[r²SCAN] RuCuAl4 (space group R-3m, no. 166): lattice parameter a = 4.081 Å, lattice parameter c = 20.30 Å
[r²SCAN] La2Al2I (space group P6_3/mmc, no. 194): lattice parameter a = 4.398 Å, lattice parameter c = 17.80 Å [experimental value: a = 4.372, c = 17.605 Å (diffraction)]
[PBE+D3(BJ)] ordered In0.25Ga0.75Se0.75S0.25 (space group P3m1, no. 156): lattice parameter a = 3.800 Å, lattice parameter c = 16.02 Å
[GGA-PBEsol] Si8C5Ge3 (space group P-4, no. 81), N substituting for C (site 4 of 4), substitution level 1/10: lattice parameter a = 4.834 Å, lattice parameter c = 9.353 Å, average distance from the dopant site to its 4 nearest neighbors = 2.044 Å, per-atom volume change ΔV/V_0 = -0.343 %
[GGA-PBE] GaAl3O6 (space group R3), Sn substituting for Al (site 3 of 3), 1 in 12: lattice parameter a = 4.950 Å, lattice parameter c = 13.38 Å, average distance from the dopant site to its 6 nearest neighbors = 2.163 Å, per-atom volume change ΔV/V_0 = 4.278 %
[GGA-PBEsol] beta-tin nitride, S substituting for N (site 1 of 2), substitution level 1/16: lattice parameter a = 8.991 Å, lattice parameter c = 3.461 Å, average distance from the dopant site to its 3 nearest neighbors = 2.479 Å, per-atom volume change ΔV/V_0 = 4.421 %
[GGA-PBE] YSc4N5 (space group C2/m, no. 12): lattice parameter a = 10.78 Å, cell length b = 3.250 Å, lattice parameter c = 7.974 Å, ρ = 4.626 g/cm³, avg. NN distance r_NN = 2.236 Å, lattice angle β of the conventional cell = 119.5 deg
[GGA-PBE] Mg5Ge (space group R32, no. 155), In substituting for Mg (next to 3 Ge and 9 Mg), substitution level 1/20: lattice parameter a = 5.453 Å, lattice parameter c = 15.13 Å, average distance from the dopant site to its 12 nearest neighbors = 3.170 Å, per-atom volume change ΔV/V_0 = 0.878 %
[GGA-PBEsol] PbSnSSe (space group R3m, no. 160), Bi substituting for Sn, substitution level 1/7: lattice parameter a = 4.184 Å, lattice parameter c = 20.67 Å, average distance from the dopant site to its 6 nearest neighbors = 2.904 Å, per-atom volume change ΔV/V_0 = 0.432 %
[GGA-PBE] ordered Hf0.5Zr0.5SiO4 (space group I-4, no. 82): lattice parameter a = 4.763 Å, lattice parameter c = 10.60 Å
[GGA-PBEsol] PtCu5 (space group P-3m1, no. 164): lattice parameter a = 2.611 Å, lattice parameter c = 12.48 Å, ρ = 11.55 g/cm³, avg. NN distance r_NN = 2.530 Å, closest atom–atom distance = 2.510 Å
[GGA-PBE] MoRu (space group P-6m2, no. 187): lattice parameter a = 2.769 Å, lattice parameter c = 4.449 Å, ρ = 11.07 g/cm³, avg. NN distance r_NN = 2.740 Å, closest atom–atom distance = 2.740 Å